Within LDA, Ca1 Cu2 Si1 Te4 (I-42m, tetragonal) (remark: doubtful: the cell is unstable against strain in DFT) is found to have an elastic constant C<sub>11</sub> of 68.88 GPa, an elastic constant C<sub>12</sub> of 57.37 GPa, an elastic constant C<sub>13</sub> of 44.88 GPa, an elastic constant C<sub>33</sub> of 51.05 GPa and an elastic constant C<sub>44</sub> of -24.28 GPa. Within PBEsol, Al2 Cd1 O4 (P-42m, tetragonal) (remark: doubtful: two programs disagree under PBEsol; without LO-TO splitting) is found to have a highest Γ-point phonon frequency of 724 1/cm. Within PBEsol, Al1 Ca1 Ga3 O7 (P1, triclinic) (+2% uniaxial strain parallel to [010]) (remark: doubtful: the cell isn't fully relaxed) is found to have a lowest q = 0 optical phonon frequency ν<sub>opt</sub> (minus sign if imaginary) of 77.98 1/cm. Ir1 Si2 (Cmce, orthorhombic) was studied in vdW-DF2, where its formation energy from the elements equals -0.23 eV atom⁻¹. Mo4 N2 P1 Sn1 (P-6m2, hexagonal) was studied in HSE06 (remark: without LO-TO splitting), where its highest Γ-point phonon frequency equals 667 1/cm. Al6 As3 Ga1 Sb4 (R3m, rhombohedral) was studied in SevenNet-0 (machine-learned potential), where its formation energy from the elements equals -0.29 eV atom⁻¹. Within SCAN+rVV10, β-Nb<sub>2</sub>N (P-31m, trigonal) is found to have a formation energy from the elements of -1.11 eV atom⁻¹. Experiment gives Nb2N (P-31m) a formation enthalpy of -0.8832 eV/atom (298.15 K, combustion bomb calorimetry). Within MACE-MPA-0 (machine-learned potential), Hg6 S3 Se2 Te1 (P3m1, trigonal) is found to have a V/N of 30.1 Å3/atom. Within PET-OMat-S (machine-learned potential), hcp In is found to have a lowest q = 0 optical phonon frequency ν<sub>opt</sub> (minus sign if imaginary) of 27.64 1/cm. Ag1 C2 N3 (Pnma, orthorhombic) (uniaxial [001] strain of -3%, laterally clamped) was studied in B1WC, where its calculated E<sub>gap</sub> equals 4.86 eV. Be1 Ca1 F4 (I4<sub>1</sub>/a, tetragonal) (+5.4% shear, axes [110] and [001]) was studied in r2SCAN, where its average distance from each atom to its closest neighbor equals 1.689 Å, its shortest Ca nearest-neighbour distance equals 2.316 Å and its d<sub>max</sub> from Ca to its first coordination shell equals 2.464 Å. Within r2SCAN, C1 Sc2 Ti1 Zn1 (P4/mmm, tetragonal) is found to have a formation energy from the elements of -0.55 eV atom⁻¹.